Computed values

HSE06 hybrid DFT predicts that NaYCr₂O₈ [#119] has a calculated VBM–CBM gap of 3.51 eV. r2SCAN meta-GGA predicts that Pt₂InSb [#187] has a plasma energy ħω_p (r2SCAN) of 6.61 eV, a line resistivity at 8 nm linewidth and 300 K (square cross-section, r2SCAN) of 16.4 μΩ cm, a phonon-limited resistivity at 77 K from the Ziman formula (r2SCAN) of 2.04 μΩ cm, a phonon-limited temperature coefficient of resistivity α (r2SCAN, 300 K) of 0.35 % per K, a r2SCAN Drude scattering time τ at 300 K of 11.3 fs and a maximum-to-minimum directional resistivity ratio of 3.09. r2SCAN+rVV10 predicts that K4AgPbBi2 [Pm] has a formation energy from the elements of -0.40 eV per atom. r2SCAN meta-GGA gives NaBi₂InO₆ [#4] a bulk modulus K of 107 GPa. r2SCAN, of the electrons alone, at long wavelengths gives lead tetrafluoride [#139] an optical index n of 1.663 and a Δn of 0.021. r2SCAN meta-GGA gives Co₂CuGa₂Ge [#65] a magnetic moment per atom of 0.00 μB per atom. r2SCAN, harmonic predicts that Na2Ni3S4 [Fmmm] (element: Na) has a r2SCAN frequency of the lowest optical mode at Γ (negative values denote imaginary frequencies) of 41 1/cm, a largest vibrational wavenumber at the Brillouin-zone centre (r2SCAN, LO shift omitted) of 387 1/cm, a lowest r2SCAN phonon frequency at zone-boundary points q = G/2 (negative if imaginary) of 11 1/cm, a softest unstable phonon frequency calculated with the r2SCAN functional (negative, or 0 if there is none) of 0 1/cm, a maximum phonon frequency (r2SCAN) of 400 1/cm and a phonon DOS centroid (r2SCAN) of 206 1/cm. DFT (PBEsol) gives ScZr₅ [#189] a PBEsol orientation-averaged coefficient of linear thermal expansion α at 300 K in the full quasiharmonic approximation of 6.7 ppm/K and a magnitude ratio of negative to positive mode contributions to the CTE at 300 K (PBEsol) of 0.0 %. r2SCAN+rVV10 predicts that barium cyanamide [#62] has a magnetic moment per atom of 0.00 μB per atom. r2SCAN meta-GGA predicts that ordered Rb₀.₇₅Na₀.₂₅F [#166] has a formation energy from the elements of -2.83 eV per atom. Experimentally, YAl3(BO3)4 (R32) has a refractive index of 1.6869 (at 1064 nm, along c) and a size of the birefringence of 0.0684 (at 1064 nm). r2SCAN, of the electrons alone, at long wavelengths gives YAB (yttrium aluminum borate) [#155] an optical index n of 1.755 and a Δn of 0.074. r2SCAN meta-GGA predicts that CaAgSb [Pnma] has a mass per unit volume of 5.98 g/cm^3, a formation energy with respect to competing phases of 7 meV atom⁻¹ and a cohesive energy of the solid of 3.30 eV per atom.